DFT results

| Formula | Space group | System | Method | Remark | V/N [A^3/atom] | experiment |
|---|---|---|---|---|---|---|
| magnesium carbodiimide (MgCN2) | No. 166 | uniaxial strain ε = +3% along [0001] | r2SCAN | - | 11.0 | - |
| SrCa3Sn2O8 | No. 6 | - | r2SCAN | - | 13.5 | - |
| Cs2K2ZnP2 | R-3m | +0.75% biaxial strain in the (11-20) plane | WC | - | 37.6 | - |
| zinc metagermanate (ZnGeO3) | No. 2 | - | r2SCAN | - | 13.6 | - |
| MnRu2Bi | No. 225 | - | r2SCAN+rVV10 | - | 15.7 | - |
| Si3CSn2 | No. 44 | +0.75% (100) biaxial strain | PBEsol | - | 20.5 | - |
| GeSnSSe | No. 8 | - | MACE-MPA-0 (machine-learned potential) | - | 26.2 | - |
| Sr2STe | No. 123 | - | PBEsol+D3(BJ) | - | 30.5 | - |
| TiW2RuN4 | No. 164 | - | PBEsol | - | 9.8 | - |
| KVCl6 | No. 148 | - | BEEF-vdW | - | 28.1 | - |
| AlGa2PSb2 | I-4m2 | - | LDA | - | 25.1 | - |
| RbIF | No. 139 | - | LDA | - | 27.4 | - |
| Ag2B2SeTe3 | No. 5 | -1.5% (001) biaxial strain | PBEsol | - | 21.6 | - |
| Li2ClBr | No. 166 | - | BEEF-vdW | - | 18.9 | - |
| φ-AgIn2 | No. 140 | - | HSE06 | - | 22.7 | volume = 22.17 Å³/atom (diffraction) |
| Sc2ZnAl | No. 123 | +1% (110) biaxial strain | r2SCAN+D3(BJ) | - | 18.8 | - |
| Al4NP3 | No. 8 | - | SOGGA | - | 17.3 | - |
| RbBrF2 | No. 166 | -0.75% (0001) biaxial strain | HISS | - | 27.2 | - |
| BeZn4Te5 | No. 119 | - | SOGGA | - | 26.4 | - |
| Hf2ZrS2Se4 | No. 12 | -3% (001) biaxial strain | rev-vdW-DF2 | - | 23.3 | - |
| MnBiSbO6 | No. 149 | - | r2SCAN | - | 12.7 | - |
| BaAu2Sn2 | No. 139 | - | HSE06 | - | 26.6 | BaAu2Sn2 (P4/nmm): volume = 25.76 Å³/atom (273 K, diffraction) |
| NiAs-type AlAs | P63/mmc | -1% uniaxial strain along [0001] | GFN1-xTB (tight binding) | doubtful: it relaxed to a cell whose proportions differ from the given one's by over 8% | 16.7 | unstrained AlAs (F-43m): volume = 22.67 Å³/atom (diffraction) |
| CrNi4 | I4/m | - | r2SCAN | - | 10.5 | - |